Crystal & Space group & Case & Functional & Remark & Volume per atom [Å³/atom] & observed \\
\hline
Cu2Al3 & P-3m1 & - & SevenNet-0 (machine-learned potential) & - & 14.9 & - \\
Sn2Cd2SSe3 & Pm & - & rev-vdW-DF2 & - & 24.6 & - \\
B1 LiCl & - & - & r2SCAN & - & 16.5 & volume 17.00 Å³/atom (diffraction) \\
ZrTi3O8 & C222 & -0.8% strain applied along the [001] axis & PBE & - & 12.4 & - \\
HfSnC2 & P3m1 & - & PBE & - & 16.2 & - \\
KErH2 & P-3m1 & - & MACE-MPA-0 (machine-learned potential) & - & 21.6 & - \\
PtRu3Ge2Si2 & Amm2 & - & PBE & - & 14.4 & - \\
RePt9 & P-6m2 & at 12 GPa & LDA & - & 14.2 & - \\
Ta2VC3 & P-3m1 & - & PBEsol & - & 10.3 & - \\
PdFe5 & P-6m2 & - & EAM (force field) & - & 12.5 & - \\
Hf2TiO6 & I4/mmm & - & SevenNet-0 (machine-learned potential) & - & 10.4 & - \\
Cu3Au-type PtCu3 & - & at 7.5 GPa & MACE-MPA-0 (machine-learned potential) & - & 12.4 & - \\
LiMgGa2 & P2/m & - & r2SCAN & doubtful & 16.9 & - \\
L12 Pd3Fe & Pm-3m & - & WC & - & 14.2 & - \\
HfSnSe4 & P-4m2 & at 1 GPa & PET-OMat-S (machine-learned potential) & - & 25.2 & - \\
half-Heusler MnPdSb & F-43m & - & r2SCAN & - & 19.9 & volume 20.16 Å³/atom (diffraction) \\
K2Co3TiF12 & R-3m & - & PBE+U & - & 16.3 & - \\
Ta3AlC2 & P63/mmc & -1.5% strain applied along the [0001] axis & PBEsol & - & 13.0 & unstrained Ta3AlC2 (P63/mmc): volume 13.18 Å³/atom (293 K, diffraction) \\
orthorhombic SiSe2 & Ibam & - & r²SCAN+rVV10 & - & 27.9 & volume 28.25 Å³/atom (diffraction) \\
ZrMoN2 & P-6m2 & - & PET-MAD-S 1.6 (machine-learned potential) & - & 12.8 & - \\
Hf2ZrGeO8 & C222 & - & MACE-MPA-0 (machine-learned potential) & - & 13.5 & - \\
Fe3PtNi2 & C2/m & - & PBE & - & 12.2 & - \\
Ga3AlN4 & Pm & biaxially strained by -1% in the (001) plane & PET-OMat-S (machine-learned potential) & - & 11.3 & - \\
Al4NbRu5 & P4/m & - & CHGNet 0.3.0 (machine-learned potential) & - & 14.0 & - \\